Calculated properties

1. rock-salt ScN(001) (space group Fm3̄m), 11.3 Å film: LAK IP 3.83 eV
2. InGaSe2 (space group P3m1), sheet, 2 layers: DFT (LDA) (remark: doubtful) IP 5.80 eV
3. 3R-WS₂, two-dimensional structure, 3 layers: DFT (LDA) (remark: doubtful) IP 5.07 eV [lab value: WS2 (R3m): ionisation energy = 5.74 eV (film, 1 layer)]
4. ZrTiO4 (space group Pmma), (100) surface, 5.8 Å film: DFT-PBE IP 6.26 eV
5. CaF₂, (111)-oriented film, about 13 Å thick, with Cl for the outermost F: DFT-r2SCAN IP 8.98 eV
6. BiIr2NbS8, sheet: DFT-PBE (remark: doubtful) IP 5.88 eV
7. HfSnS₄, (110)-oriented film, about 8 Å thick ({100} on the underlying cubic axes), with Te for the outermost S: DFT-PBE IP 5.44 eV
8. monoclinic CdHg₄ZnSe₆(010) (space group Cm), 19.2 Å film: DFT-PBEsol IP 5.39 eV